DFT results

[r²SCAN0] Li2TaSbO6 [R3], molybdenum atom occupying a tantalum lattice site (Mo_{Ta}), 1 in every 4 substituted: calculated gap between filled and empty levels = 0.000 eV, net spin moment of the cell = 1 μB, largest spin moment on one atom = 0.872 μB
[PBE+D3(BJ)] InTaS2Se2 [Pm], tin atom occupying an indium lattice site (Sn_{In}), 1 in every 4 substituted: calculated gap between filled and empty levels = 0.000 eV
[HSE] Ba2CoO4 [Pnma] (remark: not the ground state): calculated gap between filled and empty levels = 2.793 eV, largest spin moment on one atom = 3.028 μB [observed: Ba2CoO4 (monoclinic, P21/c): ordered moment 2.69 μB (single crystal, for Co, 5 K, single-crystal neutron diffraction)]
[GGA-PBEsol] Hf4Ni4PbSi3 [P-43m], neutral nickel on the hafnium site (Ni_{Hf}) (site 2 of 2), 24 atoms per supercell (remark: doubtful: the moment doesn't fit the electron count, so bands are partly filled on this k-mesh): calculated gap between filled and empty levels = 0.000 eV, calculated widest gap near the Fermi level = 0.201 eV
[GGA-PBEsol] In6PAs5 [P3m1], neutral interstitial hydrogen atom (H_{i}), 36 atoms per supercell: calculated gap between filled and empty levels = 0.000 eV
[B3LYP] WSSe [P-6m2], neutral S-on-W antisite (next to 6 S), 24-atom cell: calculated gap between filled and empty levels = 1.101 eV
[GGA-PBE] SnPtS3Se [P3m1], bismuth atom occupying a selenium lattice site (Bi_{Se}), 1 in every 4, with -0.8% equibiaxial strain parallel to (0001) in the ordered crystal's frame: calculated gap between filled and empty levels = 0.000 eV
[GGA-PBEsol] In4AlP3Sb2 [Cm], neutral aluminum on the indium site (Al_{In}) (site 2 of 4), 30 atoms per supercell: calculated gap between filled and empty levels = 0.000 eV
[r²SCAN] WSTe [P-6m2], neutral tellurium vacancy (V_{Te}), 24 atoms per supercell: calculated gap between filled and empty levels = 0.000 eV
[LDA] Pb4SnS5 [Immm]: calculated gap between filled and empty levels = 0.046 eV
[GGA-PBEsol] gallium antimonide [P3m1]: calculated gap between filled and empty levels = 0.019 eV
[r²SCAN] InCu7O4 [C2/m], nitrogen atom occupying an oxygen lattice site (N_{O}) (3-fold site), 1 in every 8 substituted: calculated gap between filled and empty levels = 0.000 eV